hybrid DFT (HSE06) gives cubic UPa3Rb4S12 [Im-3m, #229] a calculated band gap of 1.80 eV.
DFT (r2SCAN) gives VCrMn3 [Cmcm] a calculated band gap of 0.00 eV.
hybrid DFT (HSE06) gives monoclinic TiHfN [C2/m, #12] a calculated band gap of 0.00 eV.
hybrid DFT (HSE06) gives monoclinic Ta2UO8 [C2/m, #12] a calculated band gap of 4.02 eV.
hybrid DFT (HSE06) gives monoclinic MnRb2Br4 [P2_1/m, #11] a calculated band gap of 4.81 eV.
DFT (r2SCAN) predicts that Y7Ir2S2 [Imm2] has a calculated band gap of 0.00 eV.
hybrid DFT (HSE06) gives tetragonal NpCeSbN2 [I4mm, #107] a calculated band gap of 0.00 eV.
DFT (r2SCAN) predicts that Ni3Sn-type La3Al [P63/mmc] has a calculated band gap of 0.00 eV. Measurements on La3Al (P63/mmc) find a band gap of 0 eV (a metal, no gap).
hybrid DFT (HSE06) predicts that triclinic AgTl2LiF8 [P-1, #2] has a calculated band gap of 1.25 eV.
hybrid DFT (HSE06) gives orthorhombic LuK3B24 [Amm2, #38] a calculated band gap of 0.00 eV.
r2SCAN+U+rVV10 gives cubic CrKFr2Cl6 [Fm-3m, #225] a calculated band gap of 3.05 eV.
hybrid DFT (HSE06) predicts that orthorhombic PbMgEu [Pnma, #62] has a calculated band gap of 0.00 eV.
r2SCAN+rVV10 predicts that monoclinic C11H14BCoF4 [Cc, #9] has a calculated band gap of 2.91 eV.
hybrid DFT (HSE06) gives orthorhombic ordered Ba0.5Sr0.5La2O4 [Pmc2_1, #26] a calculated band gap of 4.60 eV.
hybrid DFT (HSE06) predicts that orthorhombic PdRb2I2Br2 [Pmm2, #25] has a calculated band gap of 1.90 eV.
DFT (r2SCAN) gives tetragonal NbAcON2 [P4mm, #99] a calculated band gap of 0.26 eV.
hybrid DFT (HSE06) gives rhombohedral Mo6CaSe8 [R-3, #148] a calculated band gap of 0.00 eV.
hybrid DFT (HSE06) gives hexagonal ordered LiTa0.5Nb0.5S2 [P-6m2, #187] a calculated band gap of 1.09 eV.
hybrid DFT (HSE06) gives monoclinic TcScBa2O6 [C2/m, #12] a calculated band gap of 0.00 eV.
hybrid DFT (HSE06) predicts that orthorhombic UInFeS3 [Cmcm, #63] has a calculated band gap of 0.00 eV.
hybrid DFT (HSE06) predicts that triclinic V2CaBa2Si4O14 [P1, #1] has a calculated band gap of 3.35 eV.
DFT (r2SCAN) predicts that Mg2Zn5Ga4 [Immm] has a calculated band gap of 0.00 eV.
hybrid DFT (HSE06) gives monoclinic Bi2Te2S [P2_1/m, #11] a calculated band gap of 0.60 eV. Experiment gives Bi2Te2S (R-3m) a band gap of 0.22 eV (polycrystal, from the Seebeck coefficient against temperature).
DFT (r2SCAN) predicts that orthorhombic RhMn3Zr4 [Pmmm, #47] has a calculated band gap of 0.00 eV.
hybrid DFT (HSE06) predicts that Cs2BaZnF6 [Fm-3m] has a calculated band gap of 7.47 eV.
r2SCAN+U predicts that rhombohedral Ga2MnMgO6 [R3, #146] has a calculated band gap of 2.92 eV.
r2SCAN+rVV10 gives monoclinic ThAg2Cs2S4 [C2/m, #12] a calculated band gap of 1.83 eV.
hybrid DFT (HSE06) predicts that monoclinic Sc2TmK3O6 [C2/m, #12] (remark: 4f levels left out) has a calculated band gap of 5.44 eV.
hybrid DFT (HSE06) gives trigonal SnGaRaH [P3m1, #156] a calculated band gap of 0.69 eV.
hybrid DFT (HSE06) gives orthorhombic ZnEuKTe3 [Cmcm, #63] a calculated band gap of 0.00 eV.
hybrid DFT (HSE06) gives monoclinic VFeLaCaO6 [Pc, #7] a calculated band gap of 2.36 eV.
hybrid DFT (HSE06) gives tetragonal TaCs2Br2Cl4 [I4/mmm, #139] a calculated band gap of 1.12 eV.